Calculations on L21 Ru$_2$MnGa with RPBE yield a ΔH$_f$ of -0.26 eV per atom.
Calculations on Rh2VSn (I4/mmm) with r2SCAN yield an a-axis length of 4.128 angstrom and a unit-cell parameter c of 7.170 angstrom. Experiment gives Rh2VSn (I4/mmm) a = 4.062, c = 7.291 Å (tetragonally distorted Heusler).
With RPBE, we obtain for L12 Mn3Ir (Pm-3m) an a-axis length of 3.731 angstrom. Experiment gives it a = 3.78 Å (L12 (AuCu3 type)).
Calculations on zinc manganite (I4$_1$/amd) with revPBE+D3 yield a NAC-corrected ω$_{max}$ at Γ of 669 cm⁻¹.
With B3LYP, we obtain for rock-salt NaCl (Fm-3m) (remark: of the electrons alone, at long wavelengths) an optical refractive index of 1.53 and a birefringence δ of 0.000. As measured, NaCl (Fm-3m) has a refractive index of 1.544 (halite, cubic, at 589 nm).
With r2SCAN0, we obtain for Yb$_2$CdS$_4$ thiospinel (remark: in its own antiferromagnetic order) a magnetic moment of 0.00 Bohr magnetons per atom.
Calculations on CuMnO$_2$ (C2/m) with PBE+U yield a mean atomic volume of 12.2 Å³ per atom. When CuMnO2 (C2/m) is measured, the volume is 11.38 Å³/atom (diffraction).
With BLYP, we obtain for Fe2TiO4 (Imma) a magnetic moment of 0.01 Bohr magnetons per atom. Measurements on Fe2TiO4 (spinel, Fd-3m) find a saturation moment per atom of 0.0514 μB.
With HSE06, we obtain for orthorhombic barium orthosilicate (Pnma) (structure from r2SCAN relaxation) a calculated direct band gap of 6.42 eV.
Calculations on Be2SiO4 (R-3) with vdW-DF2 yield a rigidity modulus μ of the isotropic aggregate of 98.6 GPa, a polycrystalline Young's modulus E of 248 GPa, a Poisson's ratio of a randomly oriented polycrystal of 0.259, an elastic stiffness coefficient c$_{11}$ of 307 GPa, an elastic stiffness coefficient c$_{12}$ of 124 GPa and an elastic stiffness coefficient c$_{13}$ of 78.9 GPa. Experimentally, Be2SiO4 (R-3) has a shear modulus of 98.9 GPa (phenacite, single crystal, 298 K, isotropic average), a C11 of 341.9 GPa, a C12 of 148 GPa and a C13 of 136 GPa (phenacite, single crystal, 298 K).
Calculations on Cu$_2$MnAl Heusler alloy with vdW-DF2 yield an a-axis length of 6.064 angstrom. In experiments on it, a = 5.91 Å (Fe3Si type (L2_1)).
Calculations on rock-salt cobalt(II) oxide (Fm$\bar{3}$m) with LDA (remark: without LO-TO splitting) yield a maximum zone-center phonon frequency (no LO-TO splitting) of 376 cm⁻¹. Experimentally, CoO (Fm-3m) has a highest zone-centre phonon of 335.2 cm⁻¹ (295 K, infrared reflectivity).
Calculations on Fe$_2$BP$_3$O$_{12}$ (P6$_3$/m) with AM05 yield a mean atomic volume of 11.8 Å³ per atom. Experimentally, it has a volume of 11.49 Å³/atom (293 K, diffraction).
With B3LYP, we obtain for bismuth iron molybdate (C2/c) an a-axis length of 17.118 angstrom, a lattice parameter b of 11.946 angstrom, a unit-cell parameter c of 5.348 angstrom and a beta of 107.49 deg.
Calculations on SnNb2O6 (C2/c) with HSE06 yield a mean atomic volume of 13.0 Å³ per atom. Measurements on SnNb2O6 (C2/c) find a volume of 12.87 Å³/atom (diffraction).
Calculations on Bi$_7$O$_5$F$_{11}$ (C2) with rVV10 yield a mean atomic volume of 15.3 Å³ per atom. As measured, it has a volume of 14.85 Å³/atom (293 K, diffraction).
Calculations on arsenic triiodide (R$\bar{3}$) with MS2 yield a ΔH$_f$ of -0.17 eV per atom. In experiments on AsI3 (R-3), the formation enthalpy is -58.2 kJ/mol, or -0.151 eV/atom (D0_5, trigonal, 298 K).
With DD-RSH-CAM with spin-orbit coupling, we obtain for natrotantite (Na$_2$Ta$_4$O$_{11}$) (structure from r2SCAN relaxation) a calculated band gap of 6.07 eV. Experiment gives it a band gap of 4.3 eV (powder).
Calculations on double perovskite Ca$_2$InNbO$_6$ with HSEsol yield a calculated direct band gap of 5.43 eV.
Calculations on TaV$_2$ Laves phase (Fd$\bar{3}$m) with AM05 yield a magnetic moment of 0.00 Bohr magnetons per atom.
With BLYP, we obtain for SiP2O7 (Pa-3) (remark: the highest polar mode's) a transverse optical phonon frequency at the Γ point of 1144 cm⁻¹.
Calculations on corundum-type Co$_4$Nb$_2$O$_9$ with PBE+D3 (remark: D3 may have made this false) yield a spin moment at the Co site of 2.41 μ_B. When it is measured, the ordered moment is 2.82 μB (for Co, at 5 K, by neutron diffraction, on a single crystal).
Calculations on cesium bismuth telluride (C2/m) with vdW-DF2 yield a calculated direct band gap of 0.31 eV. Experimentally, CsBi4Te6 (C2/m) has a band gap of 0.1 eV (powder, 295 K, infrared diffuse reflectance).
Calculations on YBCO (Ba2YCu3O7) with PBE+D3 (remark: without LO-TO splitting) yield a maximum zone-center phonon frequency (no LO-TO splitting) of 576 cm⁻¹.